With HSE06+D3, we obtain for PH$_2$F$_3$ (Cmcm) (at 1 GPa) a calculated minimum direct band gap of 8.492 eV.
Calculations on GaAl3N4 (R3m) (at 12 GPa) with N12-SX yield a calculated minimum direct band gap of 5.024 eV. As measured, Al0.75Ga0.25N (alloy, wurtzite, P63mc) has a band gap of 5.25 eV (film, 300 K, deep-UV photoluminescence).
Calculations on rhombohedral Ca3SiO5 (R3m) (-3.6% biaxial strain in the (10-10) plane, other dimensions held) with TASK yield a calculated minimum direct band gap of 5.540 eV.
Calculations on KAgH$_2$F$_4$ (I422) with hybrid DFT (HSE06) yield a calculated minimum direct band gap of 5.174 eV.
With r2SCAN+D3(BJ)-ATM, we obtain for ScCd$_2$BiO$_6$ (R3) (lattice parameters set to ScZn$_2$BiO$_6$ values) a calculated minimum direct band gap of 2.340 eV.
With hybrid DFT (HSE06), we obtain for BaAgAuSe$_2$ (Cmme) (lattice parameters set to BaAgAuS$_2$ values) a calculated minimum direct band gap of 1.302 eV.
Calculations on Na$_2$SrO$_2$ (P-3m1) with hybrid DFT (HSE06) yield a calculated minimum direct band gap of 4.229 eV.
Calculations on BeCu$_2$BrCl$_3$ (Cm) (under biaxial strain of -2.4% in the (010) plane) with GFN1-xTB (tight binding) yield a calculated minimum direct band gap of 3.156 eV.
With HSE12, we obtain for SrPbCu2As2 (P-3m1) (remark: doubtful) a calculated minimum direct band gap of 1.045 eV.
With DFT-PBEsol, we obtain for Cu$_4$ZrTe$_4$ (I-42m) (lattice parameters set to Cu$_4$TiTe$_4$ values) a calculated minimum direct band gap of 1.291 eV.
Calculations on KBC (P6$_3$/mmc) with DFT-PBEsol (remark: doubtful: the gap is so narrow that the bands may be crossed or inverted) yield a calculated minimum direct band gap of 0.817 eV.
Calculations on InGaO$_3$ (Cmc2$_1$) (+1.5% [100] uniaxial strain, lateral dimensions fixed) with DFT (LDA) yield a calculated minimum direct band gap of 1.560 eV. In the lab, unstrained InGaO3 (β-Ga2O3 type, C2/m) shows a band gap of 3.3 eV (approximate).
Calculations on Sr2HfO4 (Pbam) (+1.5% biaxial strain in the (001) plane) with N12-SX yield a calculated minimum direct band gap of 5.211 eV.
With DFT-PBEsol, we obtain for BaBi$_2$Al$_2$O$_7$ (R32) (under biaxial strain of -0.75% in the (0001) plane) a calculated minimum direct band gap of 3.380 eV.
With HSE03+SOC, we obtain for In2Ga5P7 (I-4m2) a calculated minimum direct band gap of 1.875 eV.
Calculations on LiSr$_2$NS (P4/mmm) with MN12-SX yield a calculated minimum direct band gap of 1.290 eV.
Calculations on CdZnSnSe$_4$ (I-4) with mBEEF yield a calculated minimum direct band gap of 1.454 eV.
With MN12-SX, we obtain for ZrAuIn (F-43m) a calculated minimum direct band gap of 1.099 eV.
With GW (G0W0 from HSE06), we obtain for RbAuICl (Cm) (lattice parameters set to KAuICl values) a calculated minimum direct band gap of 6.460 eV.
Calculations on HfPd$_2$O$_6$ (P-31m) with DFT (r2SCAN) yield a calculated minimum direct band gap of 1.553 eV.
With hybrid DFT (HSE06), we obtain for LaMoN3 (Ama2) (on the lattice of YMoN3) a calculated minimum direct band gap of 2.314 eV.
Calculations on hexagonal triberyllium dinitride (under biaxial strain of +2.4% in the (0001) plane) with hybrid DFT (HSE06) yield a calculated minimum direct band gap of 5.969 eV, a strain energy per atom of 13.90 meV/atom and an average in-plane stress (tensile positive) of 13.14 GPa. Measurements on Be3N2 (Ia-3) find a band gap of 3.8 eV (film, ellipsometry).
Calculations on delafossite silver indium oxide (R-3m) (under biaxial strain of -1.6% in the (11-20) plane) with r2SCAN-L yield a calculated minimum direct band gap of 1.328 eV. As measured, unstrained AgInO2 (3-layer polytype, R-3m) has a smallest direct gap of 3.0 eV (powder, diffuse reflectance).
Calculations on Y$_2$CN$_2$O$_2$ (P-3m1) (+4.5% shear deformation between [11-20] and [1-100]) with hybrid DFT (HSE06) yield a calculated minimum direct band gap of 5.181 eV.
With hybrid DFT (HSE06), we obtain for Ag2ZnSiS4 (I-4) a calculated minimum direct band gap of 3.001 eV. Experiment gives Ag2ZnSiS4 (monoclinic, Pc) a band gap of 3.28 eV (direct).
Calculations on ordered In$_{0.4}$Al$_{0.6}$P$_{0.2}$As$_{0.8}$ (I-4m2) (+3.6% shear deformation between [001] and [100]) with hybrid DFT (HSE06) yield a calculated minimum direct band gap of 1.728 eV.
With hybrid DFT (HSE06), we obtain for ordered MgS$_{0.25}$Se$_{0.75}$ (Pm-3m) a calculated minimum direct band gap of 2.801 eV.
With hybrid DFT (HSE06), we obtain for ScGaCO (R-3m) a calculated minimum direct band gap of 2.253 eV.
With hybrid DFT (HSE06), we obtain for Ga$_2$AlP$_2$As (Cm) (ε_[100] = +0.8%, uniaxial) a calculated minimum direct band gap of 2.216 eV.
With EV93, we obtain for SrSO4 (I41/amd) a calculated minimum direct band gap of 6.409 eV.
With hybrid DFT (HSE06), we obtain for HIrS2 (P3m1) a calculated minimum direct band gap of 2.853 eV.
Calculations on Cs2CdTe2 (Ibam) with r2SCAN+D3(BJ)-ATM yield a calculated minimum direct band gap of 2.467 eV.